formula; symmetry; case; functional; result; expt.
AcFHI; R3m, no. 160; -; r²SCAN+D3(BJ); "density 6.687 g/cm³; mean distance to the nearest neighbour 2.688 Å; lattice constant a 4.238 Å; lattice constant c 17.91 Å; mean distance from F to its 6 nearest neighbours 2.587 Å"; -
AuCdTi2; Pmm2, no. 25; 3 + 3 superlattice; DFT (r2SCAN); "density 9.524 g/cm³; mean distance to the nearest neighbour 2.782 Å; lattice constant a 3.282 Å; lattice constant b 10.17 Å; lattice constant c 6.351 Å; mean distance from Au to its 14 nearest neighbours 3.021 Å"; -
Hg2MgSSe4TeZn3; Cm, no. 8; 1 + 1 superlattice; hybrid DFT (HSE06); "density 5.834 g/cm³; mean distance to the nearest neighbour 2.503 Å; lattice constant a 21.74 Å; lattice constant b 4.168 Å; lattice constant c 6.894 Å; β of the conventional cell 90.16 °"; -
InNb2Ta; P2/m, no. 10; 1 + 1 superlattice; DFT (r2SCAN); "density 10.30 g/cm³; mean distance to the nearest neighbour 2.788 Å; lattice constant a 5.608 Å; lattice constant b 5.294 Å; lattice constant c 7.855 Å; β of the conventional cell 92.91 °"; -
O4PdPtZn2; R-3m, no. 166; 2 + 2 superlattice; DFT (r2SCAN); "density 8.985 g/cm³; mean distance to the nearest neighbour 1.956 Å; lattice constant a 2.948 Å; lattice constant c 73.12 Å; mean distance from Pd to its 2 nearest neighbours 1.933 Å; mean distance from Pt to its 2 nearest neighbours 1.938 Å"; -
BiK2S2SbTe2; Pm, no. 6; 3 + 3 superlattice; DFT (PBEsol); "density 4.969 g/cm³; mean distance to the nearest neighbour 2.925 Å; lattice constant a 8.083 Å; lattice constant b 4.273 Å; lattice constant c 21.17 Å; β of the conventional cell 93.09 °"; -
In3Ir4Pb3; P2/c, no. 13; 2 + 2 superlattice; DFT (r2SCAN); "density 13.88 g/cm³; mean distance to the nearest neighbour 2.760 Å; lattice constant a 5.578 Å; lattice constant b 9.266 Å; lattice constant c 8.029 Å; β of the conventional cell 90.25 °"; -
Ni3Sb; Pm-3m; -; DFT (r2SCAN); "density 9.819 g/cm³; mean distance to the nearest neighbour 2.611 Å; lattice constant a 3.693 Å; mean distance from Sb to its 12 nearest neighbours 2.611 Å"; -
Co2GeHfSi; I4mm, no. 107; 1 + 1 superlattice; DFT (r2SCAN); "density 9.713 g/cm³; mean distance to the nearest neighbour 2.356 Å; lattice constant a 3.732 Å; lattice constant c 9.750 Å; mean distance from Si to its 5 nearest neighbours 2.234 Å; mean distance from Ge to its 5 nearest neighbours 2.312 Å"; -
Al3AsGa3N3P2; P1, no. 1; 2 + 2 superlattice; DFT (r2SCAN); "density 4.234 g/cm³; mean distance to the nearest neighbour 2.043 Å; lattice constant a 6.125 Å; lattice constant b 7.032 Å; lattice constant c 8.543 Å; mean distance from Al to its nearest neighbour 1.928 Å"; -
AgBaSb; P63/mmc, no. 194; -; DFT (r2SCAN); "density 6.385 g/cm³; mean distance to the nearest neighbour 3.087 Å; lattice constant a 4.861 Å; lattice constant c 9.327 Å; mean distance from Ag to its 3 nearest neighbours 2.807 Å"; a = 4.837, c = 9.177 Å (diffraction)
ScTiAu2; Pmm2; 1 + 1 superlattice; DFT (PBEsol); "density 11.52 g/cm³; mean distance to the nearest neighbour 2.807 Å; lattice constant a 3.077 Å; lattice constant b 4.642 Å; lattice constant c 4.912 Å; mean distance from Ti to its 12 nearest neighbours 2.938 Å"; -
AlGaLaPd; Amm2, no. 38; 1 + 1 superlattice; DFT (r2SCAN); "density 6.587 g/cm³; mean distance to the nearest neighbour 2.724 Å; lattice constant a 4.328 Å; lattice constant b 4.420 Å; lattice constant c 18.03 Å; mean distance from Ga to its 3 nearest neighbours 2.548 Å"; -
AlGaIn2Zr4; Cmmm, no. 65; 1 + 1 superlattice; DFT (r2SCAN); "density 6.992 g/cm³; mean distance to the nearest neighbour 3.064 Å; lattice constant a 6.161 Å; lattice constant b 8.600 Å; lattice constant c 6.198 Å; mean distance from Al to its 12 nearest neighbours 3.075 Å"; -
CrGa2Ru2; I4/mmm, no. 139; -; DFT (r2SCAN); "density 9.535 g/cm³; mean distance to the nearest neighbour 2.572 Å; lattice constant a 3.094 Å; lattice constant c 14.32 Å; mean distance from Ga to its 12 nearest neighbours 2.732 Å"; -
Cs3RbSb4Sn4; Cm, no. 8; -; DFT (r2SCAN); "density 4.848 g/cm³; mean distance to the nearest neighbour 3.215 Å; lattice constant a 29.37 Å; lattice constant b 4.499 Å; lattice constant c 7.773 Å; β of the conventional cell 105.3 °"; -
Co5Ir5W2; Pmma, no. 51; 2 + 2 superlattice; DFT (PBEsol); "density 17.66 g/cm³; mean distance to the nearest neighbour 2.528 Å; lattice constant a 11.22 Å; lattice constant b 3.764 Å; lattice constant c 7.227 Å; mean distance from Ir to its 12 nearest neighbours 2.662 Å"; -
Ba2Ge4NiPtRu2; P-4m2, no. 115; 2 + 2 superlattice; DFT (r2SCAN); "density 7.976 g/cm³; mean distance to the nearest neighbour 2.629 Å; lattice constant a 4.138 Å; lattice constant c 24.83 Å; mean distance from Ni to its 4 nearest neighbours 2.400 Å; mean distance from Pt to its 4 nearest neighbours 2.451 Å"; -
GeSi6Sn; I-4, no. 82; 1 + 1 superlattice; hybrid DFT (HSE06); "density 3.410 g/cm³; mean distance to the nearest neighbour 2.387 Å; lattice constant a 5.601 Å; lattice constant c 11.17 Å; mean distance from Ge to its 4 nearest neighbours 2.424 Å; mean distance from Sn to its 4 nearest neighbours 2.559 Å"; -
AlGaNi3Ta; Pmmm, no. 47; 1 + 1 superlattice; DFT (r2SCAN); "density 10.01 g/cm³; mean distance to the nearest neighbour 2.491 Å; lattice constant a 2.911 Å; lattice constant b 5.583 Å; lattice constant c 9.263 Å; mean distance from Al to its 8 nearest neighbours 2.463 Å"; -
SnPbBi2O4Cl2; Amm2; -; DFT (r2SCAN); "density 7.568 g/cm³; mean distance to the nearest neighbour 2.461 Å; lattice constant a 5.564 Å; lattice constant b 5.580 Å; lattice constant c 12.42 Å; mean distance from Bi to its 4 nearest neighbours 2.252 Å"; -
CeSnO4; P4/nmm; 2 + 2 superlattice; hybrid DFT (HSE06); "density 7.467 g/cm³; mean distance to the nearest neighbour 2.252 Å; lattice constant a 3.695 Å; lattice constant c 10.52 Å; mean distance from Ce to its 8 nearest neighbours 2.307 Å; mean distance from Sn to its 8 nearest neighbours 2.229 Å"; -
PbS2 (lead(IV) sulfide); I4/mcm, no. 140; -; DFT (r2SCAN); "density 6.304 g/cm³; mean distance to the nearest neighbour 2.418 Å; lattice constant a 6.154 Å; lattice constant c 7.549 Å; mean distance from S to its nearest neighbour 2.078 Å"; -
LaAg2AlPb; P4/mmm; 2 + 2 superlattice; DFT (r2SCAN); "density 8.164 g/cm³; mean distance to the nearest neighbour 2.835 Å; lattice constant a 4.534 Å; lattice constant c 11.65 Å; mean distance from Al to its 5 nearest neighbours 2.611 Å; mean distance from Pb to its 5 nearest neighbours 2.881 Å"; -